Simulation summary

Formula; Symmetry; Case; Functional; Result; experiment
Ca2MgGaN3; Cm; -; r²SCAN, of the electrons alone, at long wavelengths; "n 2.380; linear birefringence 0.216"; -
Li4Ca3Ge2Bi2; Immm; -; a learned potential, which relaxed it where DFT didn't; "MLFF-relaxed volume 22.46 A^3/atom; formation energy after relaxation with a machine-learned potential only -0.674 eV per atom; E_hull (ML potential only, no DFT relaxation) 54 meV atom⁻¹"; -
CaAu2O4; I4_1/a; -; r2SCAN meta-GGA; volume 13 A^3/atom; volume = 12.86 Å³/atom (diffraction)
ThCr2Si2-type SrCo2Si2; -; -; r2SCAN meta-GGA; resistivity ρ at 300 K 15 micro-ohm cm; -
PrPtSb; F-43m; temperature: 300; Boltzmann equation in PBEsol; "mean κ_L at 300 K (BTE, PBEsol) 2.85 W/m-K; smallest eigenvalue of κ_lat (PBEsol, phonon BTE, T = 300 K) 2.85 W/m-K; PBEsol-BTE phonon thermal conductivity anisotropy factor (maximum/minimum) at T = 300 K 1.00; phonon ⟨Γ/ω⟩ at 300 K (PBEsol, BTE) 2.9 %; interband tunnelling share of κ_lat at 300 K (Boltzmann equation, PBEsol functional) 2 %"; -
PdPt3S4; Cmmm; -; r²SCAN+rVV10, averaged at 300 K; average hole effective mass 0.80 m₀; -
ThZn2; P6_3/mmc; -; r2SCAN meta-GGA; volume 22 A^3/atom; ThZn2 (P6/mmm): volume = 21.23 Å³/atom (diffraction)
RaSr3; Pm-3m; -; GGA-PBEsol; formation enthalpy 0.0 eV per atom; -
KSb2; C2/m; -; r²SCAN+rVV10; volume 35 A^3/atom; -
ScAl3O6; Cm; -; HSE06 hybrid DFT; calculated band gap 6.1 eV; -
K2SeO3; P-3; -; r2SCAN meta-GGA; static ε_r 6; -
Rh2In9; P21/c; -; r2SCAN meta-GGA; "width of the hyperbolic energy window 0.00 eV; chroma C* 2; CIE L* 85; a* -1; b* 2; smallest eigenvalue of the plasma frequency tensor 2.69 eV"; -